DFT results

Compound, Symmetry, Functional, Result, experiment
Li4BN2(N3), P4/mmm, DFT-HSE06, calculated smallest valence-to-conduction band separation at the same k-point 4.50 eV, -
monoclinic KNaTi₂O₅, "Cm, No. 8", DFT-HSE06, calculated smallest valence-to-conduction band separation at the same k-point 5.11 eV, -
tetragonal NaSi₂BO₆, "I4̄, No. 82", DFT-HSE06, calculated smallest valence-to-conduction band separation at the same k-point 6.37 eV, -
alpha-ZrNI, "Pmmn, No. 59", DFT-HSE06, calculated smallest valence-to-conduction band separation at the same k-point 2.16 eV; calculated energy gap including spin-orbit interaction 2.00 eV, -
rhombohedral Mg₃(O₂)₄, "R3̄m, No. 166", DFT-HSE06, calculated smallest valence-to-conduction band separation at the same k-point 0.10 eV, -
CrThTe3, Pnma, DFT-r2SCAN, calculated smallest valence-to-conduction band separation at the same k-point 0.36 eV, -
monoclinic BaTeO₃, "P2₁/m, No. 11", DFT-HSE06, calculated smallest valence-to-conduction band separation at the same k-point 3.90 eV, "smallest direct gap 3.8 eV (powder, diffuse reflectance)"
monoclinic Ba₂SbBSe₅, "C2/m, No. 12", r2SCAN+rVV10, calculated smallest valence-to-conduction band separation at the same k-point 1.71 eV, -
Mg2Mn3CrO8, P-1, DFT-r2SCAN, calculated smallest valence-to-conduction band separation at the same k-point 1.00 eV, -
tetragonal SnGe₉, "I4̄, No. 82", DFT-HSE06, calculated smallest valence-to-conduction band separation at the same k-point 0.50 eV, "Ge0.9Sn0.1 (alloy, Fd-3m): smallest direct gap 0.53 eV (film, 59 nm, 82 K, photovoltage spectroscopy)"
orthorhombic CaNbF₇, "Pmmn, No. 59", DFT-HSE06, calculated smallest valence-to-conduction band separation at the same k-point 6.84 eV; mass density 3.19 g/cm3, -
cubic Ba₂CaCl₆, "Fm3̄m, No. 225", DFT-PBE, calculated smallest valence-to-conduction band separation at the same k-point 4.13 eV, -
monoclinic CuNbO₃, "C2/m, No. 12", DFT-r2SCAN, calculated smallest valence-to-conduction band separation at the same k-point 1.27 eV, "smallest direct gap 2.09 eV (powder, diffuse reflectance)"
tetragonal LaAgTiO₄, "P4/nmm, No. 129", DFT-HSE06, calculated smallest valence-to-conduction band separation at the same k-point 3.27 eV, -
monoclinic ScVO₃, "Cc, No. 9", r2SCAN+U+rVV10, calculated smallest valence-to-conduction band separation at the same k-point 1.35 eV, -
half-Heusler NbIrGe, -, DFT-r2SCAN, calculated smallest valence-to-conduction band separation at the same k-point 1.48 eV, -
monoclinic Ni₉O₁₀, "C2/m, No. 12", r2SCAN+U, calculated smallest valence-to-conduction band separation at the same k-point 0.29 eV, -
SrGeV2O8, C2/m, DFT-HSE06, calculated smallest valence-to-conduction band separation at the same k-point 4.98 eV, -
tetragonal Ra₂ZrTiO₆, "P4mm, No. 99", r2SCANh, calculated smallest valence-to-conduction band separation at the same k-point 3.72 eV; mass density 7.93 g/cm3; decomposition energy ΔEd (compound minus competing phases) -1 meV/atom, -
trigonal CsAg₃S₂, "P3̄m1, No. 164", r2SCAN+rVV10, calculated smallest valence-to-conduction band separation at the same k-point 2.61 eV, -
SrAlF5, C2/c, DFT-r2SCAN, calculated smallest valence-to-conduction band separation at the same k-point 7.89 eV, -
trigonal Na₃AuF₄, "P3̄m1, No. 164", DFT-HSE06, calculated smallest valence-to-conduction band separation at the same k-point 4.33 eV; mass density 5.05 g/cm3; decomposition energy ΔEd (compound minus competing phases) 25 meV/atom, -
triclinic PbHgF₈, "P1̄, No. 2", DFT-HSE06, calculated smallest valence-to-conduction band separation at the same k-point 1.34 eV, -
rhombohedral LiCaF₃, "R3c, No. 161", DFT-HSE06, calculated smallest valence-to-conduction band separation at the same k-point 9.66 eV, -
triclinic H₂S₃Cl₃F₃, "P1, No. 1", r2SCAN+D4, calculated smallest valence-to-conduction band separation at the same k-point 2.50 eV, -
Cs2CaO2, Ibam, DFT-r2SCAN, calculated smallest valence-to-conduction band separation at the same k-point 2.72 eV, -
monoclinic Cs₂LiAs₇, "P2₁, No. 4", DFT-HSE06, calculated smallest valence-to-conduction band separation at the same k-point 2.16 eV, -
Na2Al2Ti2O7, P1, r2SCAN+U, calculated smallest valence-to-conduction band separation at the same k-point 1.33 eV, -
2H-MoSe₂, -, DFT-HSE06, calculated smallest valence-to-conduction band separation at the same k-point 1.78 eV, "smallest direct gap 1.57 eV (300 K, A exciton transition energy, exciton binding not added)"
rhombohedral NiCoF₆, "R3̄, No. 148", DFT-HSE06, calculated smallest valence-to-conduction band separation at the same k-point 2.88 eV; mass density 4.20 g/cm3, -
CsBiCl6, R-3m, DFT-HSE06, calculated smallest valence-to-conduction band separation at the same k-point 1.26 eV, -
trigonal Li₅O₂F, "P3m1, No. 156", DFT-HSE06, calculated smallest valence-to-conduction band separation at the same k-point 5.95 eV, -